Within Boltzmann equation in r²SCAN, Zr3AuO [Cmcm] is found to have a wave-like tunneling fraction of the lattice thermal conductivity at 300 K from the Boltzmann transport equation with r2SCAN of 3.67 % and a r2SCAN average phonon linewidth-to-frequency ratio at 300 K of 2.1 %.
alpha-hafnium oxide phosphate was studied in DFT (r2SCAN), where its ρ_calc equals 5.51 g/cm^3, its decomposition energy (negative if stable) equals -23 meV per atom and its E_coh equals 6.59 eV/atom.
Within DFT (r2SCAN), Sm2O2S (samarium oxysulfide) [P-3m1, #164] (remark: 4f moments left out) is found to have a magnetization M of 0.00 μ_B/atom.
Within a calculation of effective masses (r²SCAN on HSE06's structure, without spin-orbit coupling), Y2CS [R-3m, #166] is found to have a splitting between the top two valence bands at the VBM of 0.00 eV.
PtHf3N [Cmcm, #63] was studied in hybrid DFT (HSE06), where its computed VBM–CBM gap equals 0.00 eV.
Ruddlesden-Popper Ba2ZrO4 [I4/mmm] was studied in the Bethe-Salpeter equation for an X-ray absorption spectrum (on r²SCAN's bands) (remark: at one of O's 2 sites), where its O K-edge XANES first-peak cross section (BSE) equals 2.10 Mb.
Within anisotropic Eliashberg theory in r²SCAN, Ti2Mo2C3 [C2/m] is found to have a r2SCAN superconducting critical temperature from the anisotropic Eliashberg equations with any spin–orbit coupling (SOC) correction applied of 0.2 K.
fresnoite-type VBa2Si2O8 was studied in r²SCAN+U, where its computed Eg (direct) equals 2.42 eV.
Bi2CaTe4 [R-3m, #166] was studied in r²SCAN+rVV10, where its lattice thermal conductivity along the most conductive direction at 300 K (BTE, r2SCAN) equals 2.74 W/(m·K).
Within DFT (r2SCAN), Ga3Ho2Si [P6/mmm, #191] (spin-orbit: if heavy) is found to have an α²F-weighted log-average phonon energy from r2SCAN, including any correction for SOC of 10.0 meV, a clean-limit London penetration depth (r2SCAN, with any spin-orbit correction) of 60 nm, a clean-limit coherence length (r2SCAN, with any SOC correction) of 1142 nm and a λ⟨ω²⟩ (r2SCAN, with any SOC correction) of 104 meV².
Within r²SCAN+rVV10, SnIn2Rh2 [P-3m1, #164] is found to have a plasma frequency along the a axis of 5.81 eV, a plasma frequency ωp along b of 5.81 eV, an ωp,c of 4.49 eV and a plasma frequency maximized over polarization directions of 5.81 eV.
C-type aluminum metaphosphate was studied in DFT (r2SCAN), where its volume per atom equals 11.5 Å³ per atom. Experimentally, it has a volume of 11.39 Å³/atom (diffraction).
Within r²SCAN+rVV10, ReLa2O5 [I4/m, #87] is found to have a ρ_calc of 7.56 g/cm^3, a decomposition energy (negative if stable) of -38 meV per atom and an E_coh of 6.94 eV/atom.
Within r²SCAN+U, CrPdF6 [P-1, #2] is found to have a ρ_calc of 4.72 g/cm^3 and a decomposition energy (negative if stable) of 42 meV per atom.
anorpiment (arsenic trisulfide) was studied in r²SCAN+rVV10, where its κL along a at 300 K (BTE, r2SCAN) equals 2.03 W/(m·K), its r2SCAN lattice thermal conductivity κL in the b direction at 300 K from the phonon Boltzmann equation equals 1.65 W/(m·K), its c-axis κ_lat at 300 K from first-principles Boltzmann transport (r²SCAN) equals 0.79 W/(m·K), its Λ50 at 300 K (phonon BTE, r2SCAN) equals 15.5 nm, its r2SCAN-BTE orientationally averaged lattice thermal conductivity at 300 K in the isotopically pure limit equals 1.46 W/(m·K) and its four-phonon scattering fraction for heat-carrying modes at 300 K from the Boltzmann transport equation with r2SCAN equals 12.0 %. When As2S3 (amorphous) is measured, the thermal conductivity is 0.17 W/(m K) (300 K) and the thermal conductivity is 0.16 W/(m K) (283 K).
BiGa2S4 [P4/nnc] was studied in r²SCAN+rVV10, where its lattice thermal conductivity along the most conductive direction at 300 K (BTE, r2SCAN) equals 7.55 W/(m·K).
Within strained cells' levels (r²SCAN, without spin-orbit coupling), In2Ba3O6 [I4/mmm, #139] is found to have a valence-band deformation potential of 2.2 eV.
Within r²SCAN+rVV10, ZnSrBaP2 [Cmc21, #36] is found to have a volume per atom of 26.5 Å³ per atom.
Within Boltzmann equation in r²SCAN+U, Cu3ZnV4O14 [P1] (temperature: 100) is found to have a mean fractional linewidth ⟨Γ/ω⟩ at T = 100 K from the r2SCAN+U phonon Boltzmann equation of 1.46 % and a relative contribution of phonon coherences to the lattice thermal conductivity at 100 K (BTE, r2SCAN+U) of 4.70 %.
Within r²SCAN+rVV10, Bi2Au6Ca(10-10) [P3m1, #156] is found to have a surface energy σ of 1.02 J/m^2.
Within DFT (r2SCAN), Y2NiAu [Amm2] is found to have a compression modulus of 87 GPa.
AlFe3C [R-3m, #166] was studied in DFT (r2SCAN), where its ΔEf equals -0.03 eV/atom.
strontium pyroantimonate weberite was studied in r²SCAN, averaged at 300 K, over all directions, where its avg. mh* equals 2.06 m₀.
Within r²SCAN+rVV10, BiSr2RbO5(011) [Immm, #71] (remark: may be polar) is found to have a surface energy σ of 1.10 J/m^2.